First-principles data

SCAN run on Au3RbS2 in C2/m finished: average volume per atom = 27.6 Å3/atom
r²SCAN run on GeMnRhTi in F-43m finished: B0 = 223 GPa
GGA-PBEsol run on Mo3Nb3W in Fmm2, uniaxially strained by -1.5% along [010] finished: electronic DOS in a window of about ±0.2 eV centered on the Fermi energy = 0.591 states/eV per atom, E(ε) − E(0) = 2.944 meV atom⁻¹, uniaxial tensile stress (negative in compression) = -3.764 GPa
PET-OMat-S (machine-learned potential) run on half-Heusler CuMgSb, +3% biaxial strain in (001), no Poisson relaxation (remark: without LO-TO splitting) finished: highest optical phonon frequency at Γ = 192 1/cm
r²SCAN run on Al4Co5CuTiW in Pmmm finished: electronic DOS in a window of about ±0.4 eV centered on the Fermi energy = 0.421 states/eV per atom, spin polarization near EF = 29.15 %, largest local spin magnetic moment μ_spin = 0.970 μB
r2SCAN+rVV10 run on C8H28F6N2O4V2 in P-1, at 0.5 GPa finished: magnetic moment per atom = 0.04 μB per atom
r²SCAN run on GeWZr in P4/nmm finished: lattice parameter along the a axis = 3.814 Å, c-axis length = 7.321 Å, density ρ = 10.85 g/cm3, avg. NN distance rNN = 2.729 Å
PET-OMAD-S (machine-learned potential) run on BaSBr in Immm finished: isotropic shear modulus μ (Hill approximation) = 8.08 GPa, Young's modulus (Voigt–Reuss–Hill average) = 21.75 GPa, νH = 0.346, longitudinal sound speed in the polycrystalline material = 2.916 km s⁻¹, transverse wave speed cT in a polycrystalline solid = 1.413 km s⁻¹, elastic-constant Debye temperature TD = 145.8 K
PET-MAD-S 1.6+D3(BJ) (machine-learned potential) run on CO2 in Pnma finished: average volume per atom = 14.2 Å3/atom; vs measured: CO2 (Pa-3): volume = 14.82 Å³/atom (150 K, diffraction)
MS1 run on Fe3Ni in P2/m, uniaxially strained by +2% along [100] finished: magnetic moment per atom = 2.18 μB per atom
SevenNet-l3i5+D3(BJ) (machine-learned potential) run on C6H6INO in P21 finished: minimum optical phonon frequency ω_min at the Γ point (imaginary modes negative) = 32.73 1/cm
HLE17 run on O6ScTaTi in P-31c finished: reciprocal of the direction-averaged inverse hole effective mass = 1.389 mₑ